r2SCAN meta-GGA gives Zn19Hf11Zr8TaN40 [Cm, monoclinic] a mass density of 8.02 g/cm3 and a total DOS at the Fermi energy of 0.134 per eV per atom.
LAK gives Mg10Zn11Al2Si21P44 [C2] a mass density of 2.76 g/cm3 and a signed distance to the hull of all other phases (positive above) of 23 meV/atom.
r2SCAN+rVV10 gives zinc-blende BP [F-43m] a mass density of 2.98 g/cm3, a signed distance to the hull of all other phases (positive above) of -305 meV/atom and an E_coh of 5.42 eV per atom. As measured, BP (F-43m) has a density of 2.97 g/cm³ (cubic, theoretical density) and a cohesive energy of 5.14 eV per atom (with the zero-point energy taken out).
r2SCAN meta-GGA gives rhombohedral yttrium oxide fluoride a mass density of 5.23 g/cm3, a signed distance to the hull of all other phases (positive above) of -27 meV/atom and an E_coh of 6.81 eV per atom. In the lab, YOF (R-3m) shows a density of 5.23 g/cm³ (rhombohedral, powder, X-ray density, X-ray diffraction).
r2SCAN+rVV10 predicts that MgAl2Se4 [Pc] has a mass density of 3.72 g/cm3, a signed distance to the hull of all other phases (positive above) of -16 meV/atom and an E_coh of 4.02 eV per atom.
r2SCAN meta-GGA gives Ni2Al3Si [P-3m1, trigonal] a mass density of 3.95 g/cm3, a signed distance to the hull of all other phases (positive above) of 203 meV/atom, an E_coh of 4.45 eV per atom and a total DOS at the Fermi energy of 0.40 per eV per atom.
r2SCAN+U predicts that Fe17V2O4(PO4)11 [P1, triclinic] has a mass density of 3.92 g/cm3 and a signed distance to the hull of all other phases (positive above) of 14 meV/atom.
r2SCAN+rVV10 gives Pb2Hf2Ge11O30 [C2/m, monoclinic] a mass density of 7.44 g/cm3, a signed distance to the hull of all other phases (positive above) of 37 meV/atom and an E_coh of 5.35 eV per atom.
r2SCAN meta-GGA gives Y4ThN5 [R-3m, rhombohedral] a mass density of 7.17 g/cm3, a signed distance to the hull of all other phases (positive above) of 24 meV/atom, an E_coh of 6.53 eV per atom and a total DOS at the Fermi energy of 0.17 per eV per atom.
r2SCAN+rVV10 predicts that Rb2GeS3 [C2/m] has a mass density of 3.14 g/cm3, a signed distance to the hull of all other phases (positive above) of -28 meV/atom and an E_coh of 3.62 eV per atom.
DFT (PBEsol) predicts that TbFeSi [P4/nmm, tetragonal] has a mass density of 7.82 g/cm3, a signed distance to the hull of all other phases (positive above) of -55 meV/atom and a total DOS at the Fermi energy of 1.00 per eV per atom.
r2SCAN meta-GGA gives V3Ni10Ga [C2/m] a mass density of 8.69 g/cm3, a signed distance to the hull of all other phases (positive above) of 31 meV/atom, an E_coh of 4.75 eV per atom and a total DOS at the Fermi energy of 0.57 per eV per atom.
r2SCAN+rVV10 gives Ge11MoTe8Se4 [P3m1, trigonal] a mass density of 6.15 g/cm3, a signed distance to the hull of all other phases (positive above) of 152 meV/atom, an E_coh of 3.42 eV per atom and a total DOS at the Fermi energy of 0.27 per eV per atom.
r2SCAN+rVV10 predicts that Ta2BS2 [R-3m, rhombohedral] has a mass density of 8.88 g/cm3, a signed distance to the hull of all other phases (positive above) of 59 meV/atom, an E_coh of 6.90 eV per atom and a total DOS at the Fermi energy of 0.26 per eV per atom.
r2SCAN meta-GGA predicts that Gd2MgThO6 [Cmc21] has a mass density of 7.76 g/cm3 and an E_coh of 6.90 eV per atom.
r2SCAN meta-GGA gives CuSi2P3 [Imm2, orthorhombic] a mass density of 3.30 g/cm3, a signed distance to the hull of all other phases (positive above) of 5 meV/atom, an E_coh of 4.17 eV per atom and a total DOS at the Fermi energy of 0.05 per eV per atom.